| Formula | Symmetry | System | Method | net magnetic moment μ [Bohr magnetons per atom] | measured |
|---|---|---|---|---|---|
| InRhU | P-62m | +1% biaxial strain parallel to (0001) | r²SCAN | 0.79 | - |
| Mn2SmGe2 | I4/mmm | - | PBEsol | 1.92 | saturation moment per atom 0.82 μB (ThCr2Si2-type body-centred tetragonal, single crystal, SQUID magnetometry) |
| NiCo7 | Fm-3m | - | WC | 1.50 | - |
| Ru2Cr2Ti2ZrHf | P-4m2 | - | rVV10 | 0.33 | - |